TlPb<sub>2</sub>SbTe<sub>4</sub> [Cmmm] was studied in DFT-r2SCAN, where its shear modulus equals 23 GPa and its Young's modulus equals 58 GPa.
Within DFT-r2SCAN, Rh<sub>3</sub>Te<sub>8</sub> [R-3] is found to have a density of 8.02 g/cm³, an energy above competing phases of -10 meV/atom, a cohesive energy of 3.53 eV/atom and a states at Fermi level of 0.30 per eV per atom.
Experiment gives BiSeI (Pnma) a volume of 32.34 Å³/atom (293 K, diffraction). Within r2SCAN+rVV10, BiSeI [Pnma] is found to have a volume of 33.0 Å³/atom.
Within DFT-r2SCAN, LaAlH6 [R-3m] is found to have an electronic permittivity by r2SCAN of 5.57.